How well do first-principles methods describe C2H5N4Cl (P21)?

Volume. Calculations give 10.79 Å³/atom with r2SCAN+rVV10. In the lab it is 11.28 Å³/atom (293 K, diffraction).